DFT results

[r2SCAN+rVV10] triclinic C4H10O (space group P1, No. 1): elastic stiffness constant C24 = -5.1 GPa, elastic stiffness constant C25 = -1.2 GPa, elastic stiffness constant C26 = 1.8 GPa, elastic stiffness constant C34 = -2.5 GPa, elastic stiffness constant C35 = -0.5 GPa, elastic stiffness constant C36 = 0.3 GPa
[r2SCAN] orthorhombic LaPt2Y (space group Amm2, No. 38): reflectivity for light of wavelength 450 nm = 47 %, reflectivity for light of wavelength 550 nm = 44 %, reflectivity for light of wavelength 633 nm = 37 %, reflectivity for light of wavelength 650 nm = 36 %
[r2SCAN] monoclinic Cu3Mg9Sr (space group C2/m, No. 12): elastic stiffness constant C44 = 38.0 GPa, elastic stiffness constant C55 = 16.6 GPa, elastic stiffness constant C66 = 20.7 GPa, elastic stiffness constant C15 = -1.5 GPa, elastic stiffness constant C25 = -6.1 GPa, elastic stiffness constant C35 = 0.1 GPa
[r2SCAN] monoclinic Cu11Ga9 (space group C2/m, No. 12): Drude plasma frequency = 6.42 eV, rms electron group velocity at EF = 9.76 ×10⁵ m/s, product of electrical resistivity ρ and carrier mean free path λ = 12.1 ×10⁻¹⁶ Ω m², minimum plasma energy ħω_p = 5.60 eV, largest intraband plasma frequency = 7.22 eV, electrical resistivity times electron mean free path (ρ·λ) for transport along the best axis = 9.78 ×10⁻¹⁶ Ω m²
[HSE06] monoclinic AsCd2FO4 (space group C2/c, No. 15): calculated smallest direct gap = 3.89 eV, calculated electronic band gap Eg with SOC included = 3.69 eV
[r2SCAN+rVV10] monoclinic C10H12N2O5 (space group P21, No. 4): C 2p orbital occupancy per atom = 2.5, DOS-weighted average of E − E_VBM over occupied C 2p states = -5.43 eV, H 1s orbital occupancy per atom = 0.6, DOS-weighted average of E − E_VBM over occupied H 1s states = -5.73 eV, O 2p orbital occupancy per atom = 4.6, DOS-weighted average of E − E_VBM over occupied O 2p states = -3.57 eV
[r2SCAN+rVV10] C6H28As4N2O20Zn4 (space group P-1): enthalpy of formation = -0.90 eV per atom
[r2SCAN] orthorhombic FeNi2 (space group Cmcm, No. 63): magnetisation μ0M = 1.56 T, spin polarisation at the Fermi level = -55 %; vs lab value: FeNi2 (alloy, Fm-3m): saturation moment per atom = 1.444 μB (2 K, SQUID)